Calculated properties

Compound & Space group & Case & expt. & Functional & Atomic volume [Å³/atom] \\
\hline
tetragonal Ag₂Pd₂SnSb & P4mm & - & - & r2SCAN+rVV10 & 18.6 \\
NiAs-type barium oxide & - & initial structure: P63/mmc & - & rigid-ion Morse (force field) & 20.9 \\
antiperovskite La₃SnN & - & - & - & r2SCAN & 26.7 \\
rhombohedral ordered Ga₀.₄Al₀.₆N & R3m & -3.6% isotropic strain within the (0001) plane & - & PET-OMAD-S (machine-learned potential) & 10.2 \\
tetragonal CaHf₂Ir₂ & I4/mmm & - & - & r2SCAN & 21.9 \\
orthorhombic Y₂Ir₂Zn & Immm & - & - & PBEsol & 19.5 \\
trigonal Fe₇Al₂ & P3̄m1 & at a pressure of 6 GPa & - & r2SCAN+rVV10 & 11.5 \\
gamma′-Ni3Al & Pm-3m & - & - & MS0 & 10.8 \\
ScZrTaO6 & P42nm & -2.4% biaxial strain in the (001) plane & - & MACE-MPA-0+D3(BJ) (machine-learned potential) & 12.0 \\
tetragonal SrScAg₂ & P4/mmm & - & - & r2SCAN & 24.2 \\
tetragonal BaGa₃Mg & I4mm & - & - & PBEsol & 23.4 \\
Rb2NaZnF6 & Fm-3m & - & - & r2SCAN+SOC & 14.9 \\
Al5P2As3 & I-4m2 & +1% biaxial strain in the (110) plane & - & PBEsol & 22.1 \\
corundum-type gallium(III) oxide & - & +3% isotropic strain within the (101̄0) plane & unstrained Ga2O3 (C2/m): volume 10.44 Å³/atom (273 K, diffraction) & PBEsol & 10.1 \\
cubic copper selenophosphate & P4̄3m & - & Cu3PSe4 (Pmn21): volume 20.39 Å³/atom (diffraction) & PBEsol & 20.1 \\
trigonal ordered Hf₀.₂Ti₀.₈S₀.₈Se₁.₂ & P3m1 & - & - & r2SCAN+D3(BJ) & 21.4 \\